Simulation summary

YScIn2N4 in P4mm, -3% uniaxial strain along [001], other dimensions held | rSCAN | calculated band gap 0.82 eV
Ti<sub>3</sub>TaC<sub>2</sub>N<sub>2</sub> in P-6m2 | DFT (PBEsol) | calculated band gap 0.00 eV
TlK<sub>2</sub>AsCl<sub>6</sub> in R3, biaxially strained by +1.6% in the (11-20) plane | optB88-vdW | calculated band gap 2.32 eV
GaB3Sb2As2 in Cm | LC-ωPBE | calculated band gap 5.09 eV
Ag2Zn in I4/mmm, +2.4% biaxial strain in the (100) plane | LAK | calculated band gap 0.00 eV
ZrTa<sub>2</sub>C<sub>2</sub>Si in I4mm | DFT (PBEsol) | calculated band gap 0.00 eV
Ti<sub>3</sub>HfC<sub>2</sub>N<sub>2</sub> in Pmmm | hybrid DFT (HSE06) | calculated band gap 0.00 eV
SrMg2Ti2O7 in Imm2, at 12 GPa | hybrid DFT (HSE06) | calculated band gap 3.63 eV
ZnMg<sub>2</sub>Te<sub>3</sub> in Cc | hybrid DFT (HSE06) | calculated band gap 2.85 eV
Cu<sub>2</sub>SiTe<sub>3</sub> in Cmc2<sub>1</sub> | HISS+SOC | calculated band gap 0.78 eV
Ir<sub>4</sub>YLa in F-43m | vdW-DF-cx | calculated band gap 0.00 eV
Mo3Au2 in I4/mmm, on the lattice of Ta3Au2 | hybrid DFT (HSE06) | calculated band gap 0.00 eV
In2Ga2AlSb5 in Imm2 | r2SCAN+D3(BJ)-ATM | calculated band gap 0.52 eV
Rb3Al2GaBi3H3 in R3, +2% uniaxial strain along [1-100] | GW (G0W0@r2SCAN) | calculated band gap 0.89 eV
RuGa2 in I4/mmm, on the lattice of RuAl2 | TPSS | calculated band gap 0.00 eV [experiment: unstrained RuGa2 (Fddd): band gap = 0.42 eV (thermal gap)]
PdTi<sub>2</sub>N in R-3m | PBEsol+DMFT | calculated band gap 0.00 eV
Al<sub>3</sub>BP<sub>3</sub>Sb in P3m1 | AM05 | calculated band gap 0.00 eV
AuAg<sub>2</sub>RbS<sub>2</sub> in C2/m, biaxially strained by -1.6% in the (010) plane | DD-RSH-CAM+SOC | calculated band gap 3.15 eV
AlBrI<sub>2</sub> in P-1 | rVV10 | calculated band gap 2.57 eV
Zn5S2Se3 in Imm2, +1.2% uniaxial strain along [010] | r2SCAN50 | calculated band gap 5.24 eV [experiment: ZnS0.4Se0.6 (alloy, F-43m): band gap = 2.83 eV (film, optical transmittance)]
ordered Mg<sub>0.5</sub>Zn<sub>0.5</sub>Cu in P4/mmm | HISS+SOC | calculated band gap 0.00 eV
Zn<sub>3</sub>IrTi<sub>4</sub> in P4/mmm, at the lattice parameters of Sc<sub>4</sub>IrZn<sub>3</sub> | rev-vdW-DF2 | calculated band gap 0.00 eV
Y2TiRh3 in P4/mmm | r2SCAN+SOC | calculated band gap 0.00 eV
SnHg3S4 in P-43m | hybrid DFT (HSE06) | calculated band gap 1.02 eV